Computed values

vdW-DF-cx predicts that NZP-type RbTi2(PO4)3 has an elastic stiffness constant C33 of 226 GPa, an elastic stiffness constant C44 of 81.6 GPa and an elastic stiffness constant C66 of 49.2 GPa.

revTPSS predicts that Ba2V4Te3O18 (space group C2/c, no. 15) has an a-axis length of 19.931 Å, a unit-cell edge length b of 5.680 Å, a unit-cell parameter c of 14.902 Å and a β of 99.13 deg.

AM05 predicts that Cu2SnS3 (space group Cc, no. 9) (remark: without LO-TO splitting) has a highest-frequency Γ mode without LO–TO splitting of 346 1/cm.

HSEsol predicts that Nb3Se5Cl7 (space group P21/m, no. 11) has a cell volume per atom of 26.4 Å³/atom. In the lab, it shows a volume of 24.81 Å³/atom (diffraction).

HSE06+D3 gives SrIn2O4 (space group Pnma, no. 62) a calculated smallest direct gap of 3.74 eV. In the lab, it shows a band gap of 3.6 eV (tunnel structure).

r2SCANh gives monoclinic GaTe (space group C2/m) (remark: of the electrons alone, at long wavelengths) a n of 2.72 and a birefringence Δn of 0.526.

optB86b-vdW predicts that BaPd(IO3)4 (space group P1, no. 1) has a calculated smallest direct gap of 1.99 eV. As measured, BaPd(IO3)4 (P1) has a band gap of 1.97 eV (UV-vis diffuse reflectance).

vdW-DF-cx gives C15 ZrCo2 (space group Fd-3m) a spin moment at the Zr site of 0.00 Bohr magnetons and a spin moment at the Co site of 0.00 Bohr magnetons.

rVV10 gives xenotime YPO4 (space group I41/amd) a formation energy of -3.16 eV atom⁻¹.

r2SCAN meta-GGA predicts that rock-salt TbN has an elastic stiffness constant C33 of 351 GPa, an elastic stiffness constant C44 of 126 GPa and an elastic stiffness constant C66 of 126 GPa.

DFT (PBE) predicts that zircon-type LuPO4 has a formation energy of -2.96 eV atom⁻¹. Experimentally, LuPO4 (I41/amd) has a formation enthalpy of -1956 kJ/mol (powder, 298.15 K, oxide-melt solution calorimetry).

r2SCAN meta-GGA predicts that pyrite-type NiS2 has an elastic stiffness constant C33 of 189 GPa, an elastic stiffness constant C44 of 69.0 GPa and an elastic stiffness constant C66 of 69.0 GPa.

DFT (PBEsol) predicts that NiO (space group Fm-3m, no. 225) has a formation energy of -0.64 eV atom⁻¹. When it is measured, the formation enthalpy is -239.7 kJ/mol (rocksalt, 298 K).

HSE06 hybrid DFT gives Rb2CuCl4 (space group Cmce, no. 64) a spin moment at the Cu site of 0.66 Bohr magnetons.

revTPSS predicts that CsCl-type LaAg (space group Pm-3m, no. 221) has an incompressibility of 56 GPa. In experiments on LaAg (Pm-3m), the bulk modulus is 48.9 GPa (270 K, from measured elastic constants).

HSE06 hybrid DFT gives Fe2BP3O12 (space group P63/m, no. 176) (at the r2SCAN+U geometry) a calculated band gap Eg of 4.09 eV.